First-principles data

formula, space group, case, measured, method, remark, result
CoZr₂, "I4/mcm, #140", "substitutional Hf impurity at the Zr site (Hf_{Zr}), on 1 of 16 sublattice sites", -, vdW-DF3-opt1, doubtful: it includes the strain energy of another functional's geometry, energy of substitution -0.06 eV
PdPtTe₂Se₂, "P2₁/c, #14", "(0 1 0) surface plane, 16.3 Å thick layer", -, rSCAN, doubtful: it includes the strain energy of another functional's geometry, γ_surf 0.31 J m⁻²
As2Se3, C2/m, "Mn substituting for As (6-fold site), 1 in 12", -, RS-DDH, -, calculated energy of the lowest unoccupied state relative to the highest occupied state 0.365 eV; net spin magnetisation per cell 4 μB; largest local magnetic moment (spin contribution) 3.958 μB
AlNaP₂Se₆, "C2, #5", "ultrathin sheet, 3-layer stack", -, r2SCAN+D3(BJ), -, ionization potential 6.31 eV
ZnCaAsCl, "R3̄m, #166", -, -, PET-OMAD-S+D3(BJ) (machine-learned potential), -, formation energy from the elements -1.35 eV atom⁻¹
Ta₂ScK₃O₉, "P3̄m1, #164", "neutral O vacancy (V_{O}) (next to 1 Sc and 1 Ta), 30-atom cell, μi = μi(pure element)", -, vdW-DF, doubtful: it includes the strain energy of another functional's geometry, formation energy E_f 0.43 eV
Ti₅TaO₁₂, "C2/m, #12", "neutral O vacancy (V_{O}) (site 2 of 5), supercell of 36 atoms", -, HISS, "doubtful: the run may have ended in a false, metastable or unconverged electronic or spin state", density of states within about 0.4 eV of the Fermi energy 0.273 states/eV per atom
Ni2B, I4/mcm, "Na substituting for Ni, 1 in 16", -, r²SCAN, -, lattice constant a 4.970 Å; lattice parameter c 4.270 Å; mean distance between the dopant and its 15 nearest neighbours 2.526 Å; relative change in volume per atom 3.061 %
Mo₂WV₂, "R3̄m, #166", "(101̄1) surface plane, 3.6 Å thick layer", -, HSE06, doubtful: it includes the strain energy of another functional's geometry, γ_surf 3.27 J m⁻²
Al₃MoNb₁₂, "Pmmm, #47", -, -, r2SCAN+D3(BJ)-ATM, -, density of states within about 0.4 eV of the Fermi energy 0.934 states/eV per atom
ordered NbW₀.₂Mo₀.₈, "P4/mmm, #123", "(1 0 1) surface plane, 9.4 Å thick layer", -, PBEsol, -, γ_surf 3.39 J m⁻²
VLiN₂, "I4̄2d, #122", "neutral vanadium antisite on the Li site, supercell of 40 atoms", -, LDA, "doubtful: the moment doesn't fit the electron count, so bands are partly filled on this k-mesh", net spin magnetisation per cell 3.866 μB; largest local magnetic moment (spin contribution) 1.452 μB
PdSe₆Cl₂, "P2₁/c, #14", "substitutional P impurity at the Se site (P_{Se}) (site 1 of 3), on 1 of 24 sublattice sites", -, rVV10, -, net spin magnetisation per cell 1 μB; largest local magnetic moment (spin contribution) 0.362 μB
HgTe, "F4̄3m, #216", "substitutional Sb impurity at the Hg site (Sb_{Hg}), x_Sb = 6.25%", -, r2SCAN-L, "doubtful: the k-mesh, or the interpolation on it, may be too coarse", power reflection coefficient at 589 nm 36.09 %; RI at 589 nm 3.245; k at 589 nm 1.513
Ti₃ZrC₂S₂, "P3m1, #156", "neutral C antisite on the S site (C_{S}) (next to 6 Ti), supercell of 32 atoms", -, r²SCAN, -, average outward breathing displacement of the defect's nearest neighbours -0.170 Å; largest displacement magnitude among host-lattice atoms 0.177 Å
PdRb₂H₄, "I4/mmm, #139", "(1 0 0) surface plane, 15.0 Å thick layer", -, SOGGA, -, calculated minimum direct band gap 2.508 eV
Al₂IrSc, "Cmcm, #63", "(0 0 1) surface plane, 7.0 Å thick layer", -, r2SCAN+SOC, -, γ_surf 1.71 J m⁻²
rock-salt TiC, "Fm3̄m, #225", "substitutional La impurity at the Ti site (La_{Ti}), on 1 of 16 sublattice sites", -, r²SCAN, -, lattice constant a 4.407 Å; mean distance between the dopant and its 6 nearest neighbours 2.359 Å; relative change in volume per atom 5.618 %
Al₂CaO₄, "P2₁/m, #11", "substitutional Be impurity at the Al site (Be_{Al}) (site 2 of 2), on 1 of 8 sublattice sites", -, DD-r2SCANH, -, calculated widest band gap in the vicinity of the Fermi level 6.126 eV; calculated energy of the lowest unoccupied state relative to the highest occupied state 1.796 eV; largest local magnetic moment (spin contribution) 0.708 μB
ZnO2, Pa-3, -, "ZnO2 (Pa-3): band gap 4.5 eV (nanostructure, optical measurement)", r2SCANh, -, calculated widest band gap in the vicinity of the Fermi level 4.037 eV; calculated energy of the lowest unoccupied state relative to the highest occupied state 4.037 eV
Sn₂Ge₃Si₇, "Pm, #6", "substitutional Ga impurity at the Ge site (Ga_{Ge}) (site 2 of 3), on 1 of 6 sublattice sites", -, PBEsol, doubtful, energy of substitution 0.20 eV
Ag₂Pd₃Pt, "P2₁/m, #11", -, -, EAM (force field), -, lowest zone-centre optic mode frequency (negative when imaginary) 55.32 cm-1
PbLa₂I₂, "P3̄m1, #164", "ultrathin sheet, 2-layer stack", -, r2SCAN+rVV10, -, ionization potential 4.54 eV
β-Hg, "I4/mmm, #139", -, -, MVS, doubtful, density of states within about 0.4 eV of the Fermi energy 0.285 states/eV per atom